Sn₄BNS₂ [P-3m1] was studied in DFT (PBEsol) (remark: doubtful: the result may have an error that comes from the set-up or the analysis), where its mean distance from the Sn site to its first shell of neighbours equals 2.610 Å.
Within DFT-LDA, Cd₂AsF [R-3m] (10 GPa) is found to have a calculated band gap of 0.00 eV.
Li₂GeTeO₆ [R3] ((0001)-plane biaxial strain: +2%) was studied in GW (G0W0 from PBE), where its calculated smallest direct gap equals 3.271 eV. As measured, unstrained Li2GeTeO6 (R3) has a band gap of 4.65 eV (powder, diffuse reflectance).
ReGe₂ [I4/mmm] was studied in r2SCAN meta-GGA, where its density of states within about 0.2 eV of the Fermi level equals 0.498 states/eV per atom, its mean Fermi velocity equals 6.011 10⁵ m/s, its shear modulus (Hill average) equals 96.04 GPa, its Young's modulus (Hill average) equals 245.9 GPa, its energy relative to the C2/m structure equals 251.9 meV/atom and its Poisson's ratio (Hill average) equals 0.280.
Within PBE+U, Cr₂LaCa₃O₈ [Amm2] is found to have a volume of 12.6 Å³/atom.
Within SevenNet-0 (machine-learned potential), RuIrGeSi [P4mm] (remark: doubtful: it relaxed to a cell whose proportions differ from the given one's by over 8%) is found to have a volume of 14.4 Å³/atom.
Within DFT (PBE), Ni₃PtRu₃Ge₄ [P3m1] ((0001)-plane biaxial strain: -1.5%) is found to have a density of states within about 0.4 eV of the Fermi level of 0.707 states/eV per atom.
Al₃CuCo [P3m1] was studied in PET-OMat-S (machine-learned potential), where its shear modulus (Hill average) equals 76.54 GPa, its Young's modulus (Hill average) equals 189.2 GPa, its elastic constant C11 equals 214.6 GPa, its elastic constant C12 equals 79.16 GPa, its elastic constant C13 equals 57.48 GPa and its elastic constant C33 equals 259.8 GPa.
Within MACE-MPA-0 (machine-learned potential), HfGeO₄ (hafnium germanate) [Cmmm] ((010)-plane biaxial strain: -0.8%) is found to have an energy relative to the unstrained cell of 2.627 meV/atom and a mean in-plane stress, positive in tension of -4.784 GPa.
InAgPdTi [F-43m] (4 GPa) was studied in DFT (PBEsol), where its density of states at the Fermi level equals 0.490 states/eV per atom and its mean Fermi velocity equals 3.566 10⁵ m/s.
GaScN₂ [R-3m] was studied in DFT-LDA (remark: doubtful: it includes the strain energy of another functional's geometry), where its energy relative to the C2 order equals -22.04 meV/atom.
Within PET-OMat-S (machine-learned potential), ZnMgO₂ [R-3m] ((0001)-plane biaxial strain: +1%) is found to have a volume of 10.1 Å³/atom.